compound, symmetry, case, method, result, expt.
CaP2O4, I4/mmm, -, r2SCAN, energy of formation -1.71 eV per atom, -
Ca3Ag2Ga, P4/mmm, -2% biaxial strain in the (100) plane, HSE06, theoretical band gap 0.00 eV, -
tetragonal Co2 W1 Zn1, No. 123, -, HISS+SOC, theoretical band gap 0.00 eV, -
trigonal Br6 Ni2 Zn1, No. 162, keeping the CdNi2Br6 lattice, HSE06, net moment 0.44 μB per atom, -
orthorhombic Ga1 In1 S3, No. 36, -, HSE06+D3, theoretical band gap 2.91 eV, Ga1 In1 S3 (P61): band gap = 2.73 eV (imaging spectroscopic ellipsometry)
trigonal Co2 Fe1 Mn1 Pt8, No. 162, -, MACE-MPA-0 (machine-learned potential), lowest optical phonon at the zone centre (negative if imaginary) 55.66 cm⁻¹, -
Rh5TlAl4, P4/mmm, +3.6% shear strain between [100] and [001], PBEsol, density of states within about 0.2 eV of the Fermi level 0.265 states/eV per atom; energy relative to the unstrained cell 3.267 meV/atom; shear stress 2.042 GPa, -
tetragonal Al1 Li1 Se2, No. 122, -0.8% strain applied along the [100] axis, HSE06, volume 23.1 Å³ per atom, -